Simulation summary

Formula & Symmetry & Case & Theory & Remark & Result & measured \\
\hline
LaRhZn11 & P-1 & neutral vacancy on the Zn sublattice (next to 2 La, 1 Rh and 9 Zn), periodic cell with 26 atoms & PBEsol & - & density of electronic states g(E) within roughly 0.4 eV on either side of the Fermi level 0.408 states/eV per atom & - \\
TlInSe & - & film, in (100) orientation,, ~11 Å thick, indexed on the ordered crystal's axes, outermost Tl replaced by K & PBEsol & - & mean nearest-neighbour (NN) spacing 2.933 Å; thickness d from the bottommost to the topmost atom 8.874 Å; shortest interatomic distance between a substituted site and the remainder of the film 3.112 Å & - \\
YPd4Ga8 & I4/mmm & - & optB86b-vdW & - & enthalpy of formation -0.55 eV atom⁻¹ & - \\
Ba2AgCuTe2F2 & P-4m2 & neutral F vacancy (site 2 of 2), 32-atom cell & r²SCAN & - & computed largest energy gap near the Fermi level 0.695 eV; computed electronic gap between occupied and empty levels 0.556 eV & - \\
SnGe6Se3Te4 & Cm & neutral vacancy on the Se sublattice (site 1 of 3), periodic cell with 42 atoms & rVV10 & - & computed electronic gap between occupied and empty levels 0.000 eV & - \\
CuAlSe2 & P42/m & - & GW (G0W0@PBEsol) & - & computed min. direct gap 4.033 eV & CuAlSe2 (chalcopyrite, I-42d): band gap 2.7 eV (direct) \\
Mn3Co4Ga & I4/mmm & (100) face, 9.9 Å thick film & HSEsol & doubtful: it includes the strain energy of another functional's geometry & surface formation energy 1.52 J/m² & - \\
fcc Cu & - & substitutional Ta, site fraction 1/27 & r²SCAN & - & lattice parameter a 3.608 Å; mean dopant-site bond length (CN = 12) 2.586 Å; per-atom volume change ΔV/V_0 2.809 % & - \\
HfTi3VN5 & Cm & neutral O interstitial, 30-atom cell & r²SCAN & - & density of electronic states g(E) within roughly 0.4 eV on either side of the Fermi level 0.381 states/eV per atom & - \\
Ba2NiOsO6 & Fm-3m & La dopant on a Ba site, site fraction 1/8 & vdW-DF-cx & - & density of electronic states g(E) within roughly 0.4 eV on either side of the Fermi level 0.515 states/eV per atom; near-E_F spin polarization 30.07 %; total magnetic moment per cell 15.8 Bohr magnetons; largest atomic spin magnetic moment 1.577 Bohr magnetons & - \\
Al2AsSb & C2/m & Ge substituting for Sb, 1 in 18 & optPBE-vdW & doubtful: it includes the strain energy of another functional's geometry & energy of substitution 0.31 eV & - \\
MgCuSi & P31m & neutral vacancy on the Mg sublattice, periodic cell with 27 atoms & r²SCAN & - & density of electronic states g(E) within roughly 0.4 eV on either side of the Fermi level 0.390 states/eV per atom & - \\
K4InBr5 & I4/m & (001) face, 9.8 Å thick film & PBEsol & - & surface formation energy 0.11 J/m² & - \\
LiBC & P63/mmc & (11-20) face, 8.2 Å thick film & HSE06@PBE & - & computed min. direct gap 1.867 eV & - \\
Nb3Hf3GeSi2 & P-62m & - & r²SCAN & - & density of electronic states g(E) within roughly 0.4 eV on either side of the Fermi level 0.527 states/eV per atom & - \\
KNaSmTaO5 & P4/nmm & (100) face, 5.7 Å thick film & HSE06 & - & largest atomic spin magnetic moment 4.866 Bohr magnetons & - \\
InAl5P2As4 & P1 & neutral vacancy on the As sublattice (site 3 of 4), periodic cell with 24 atoms & MS0 & doubtful: the moment doesn't fit the electron count, so bands are partly filled on this k-mesh & total magnetic moment per cell 0.888 Bohr magnetons; largest atomic spin magnetic moment 0.069 Bohr magnetons & - \\
CdZn7S6Te2 & Cm & neutral Li interstitial, 32-atom cell, from the pure elements & HSE06 & doubtful: it includes the strain energy of another functional's geometry & E_form 0.93 eV & - \\
Ag3AsO4 & R3c & - & optB88-vdW & - & mean atomic volume 14.9 Å3/atom & Ag3AsO4 (P-43n): volume 14.31 Å³/atom (diffraction) \\
rhombohedral BiAlO3 & - & Sb dopant on a Bi site, doped with 25% antimony & vdW-DF-cx & - & computed largest energy gap near the Fermi level 2.797 eV; computed electronic gap between occupied and empty levels 2.797 eV & - \\
CsAuSe2S & C2/c & (001) face, 14.1 Å thick film & r²SCAN+D3(BJ)+SOC & - & E_vac − E_CBM 3.17 eV & - \\
Rh2Ga2Ge & P-3m1 & (10-10) face, 3.6 Å thick film & PBEsol+DMFT & - & largest local d moment surviving at long times in the paramagnet 0.045 Bohr magnetons; maximum equal-time d-shell moment 1.167 Bohr magnetons; mass enhancement m*/m 1.072 & - \\
Co2FeSi & Fm-3m & W substituting for Si, 1 in 8 & SevenNet-0 (machine-learned potential) & - & energy of substitution 1.91 eV & - \\
Ti2N & P-3m1 & Se dopant on a N site, site fraction 1/9 & r²SCAN+D3(BJ)-ATM & - & energy of substitution 4.08 eV & - \\